Task: estimate the HISS result for CdZn3Se3Te [P3m1].
Answer: computed lowest direct band-gap energy E_dir 1.084 eV

Task: estimate the B3LYP result for cubic NaYRuH6 [F-43m] (-2.4% biaxial strain in the (111) plane).
Answer: computed lowest direct band-gap energy E_dir 4.442 eV

As measured, unstrained Cs3Bi2Br9 (trigonal layered perovskite derivative, P-3m1) has an optical gap of 2.6 eV (powder, UV-vis diffuse reflectance).
Q: What does HSE06 give for trigonal Cs3Bi2Br9 [P-3m1] (+3% biaxial strain in the (0001) plane)?
A: The computed lowest direct band-gap energy E_dir is 3.299 eV, the elastic strain energy is 3.205 meV/atom and the average in-plane stress (tensile positive) is 0.381 GPa.

In experiments on Cd0.4Zn0.6O (alloy, wurtzite, P63mc), the optical gap is 2.95 eV (direct, electrodeposited polycrystalline film, optical transmission).
Task: estimate the HSE06 result for rhombohedral Cd2Zn3O5 [R-3m] (on the lattice of Mg2Zn3O5).
Answer: computed lowest direct band-gap energy E_dir 2.435 eV

Task: estimate the LDA result for monoclinic Ge2BiGaTe5 [Cm].
Answer: computed lowest direct band-gap energy E_dir 0.557 eV

Task: estimate the DD-r2SCANH result for tetragonal Mg2Cd3ZnTe6 [P-4m2].
Answer: computed lowest direct band-gap energy E_dir 2.533 eV

Task: estimate the LDA result for monoclinic AgPbBr3 [Pm] (+2.4% biaxial strain in the (001) plane, other dimensions held).
Answer: computed lowest direct band-gap energy E_dir 1.866 eV

Q: What does r2SCAN+D3(BJ)-ATM+SOC give for rhombohedral Ga5PAsSb3 [R3m] (+0.8% biaxial strain in the (10-10) plane) (remark: doubtful: the gap is so narrow that the bands may be crossed or inverted)?
A: The computed lowest direct band-gap energy E_dir is 0.019 eV.

When C (Fd-3m) is measured, the smallest direct gap is 7.3 eV (diamond, Γ25'v to Γ15c).
Task: estimate the M06-HF result for cubic C [Fd-3m].
Answer: computed lowest direct band-gap energy E_dir 12.06 eV

Q: What does LDA give for orthorhombic Mg2Cd3S5 [Imm2]?
A: The computed lowest direct band-gap energy E_dir is 1.450 eV.

Q: What does r²SCAN give for cubic Rb2PdBr6 [Fm-3m] (on the lattice of Rb2PdCl6)?
A: The computed lowest direct band-gap energy E_dir is 0.381 eV.

Q: What does MS1 give for monoclinic Al4SbP3 [P2_1]?
A: The computed lowest direct band-gap energy E_dir is 0.967 eV.

Task: estimate the HSE06 result for tetragonal RbScO2 [P4/nmm].
Answer: computed lowest direct band-gap energy E_dir 5.171 eV

Q: What does r2SCAN-L give for rhombohedral LiCdSeI [R3m]?
A: The computed lowest direct band-gap energy E_dir is 1.679 eV.

Task: estimate the r2SCAN+rVV10 result for monoclinic AlBN2 [Cm] (+0.5% biaxial strain in the (100) plane).
Answer: computed lowest direct band-gap energy E_dir 4.001 eV

Q: What does BEEF-vdW give for rhombohedral LaFBrI [R3m]?
A: The computed lowest direct band-gap energy E_dir is 2.473 eV.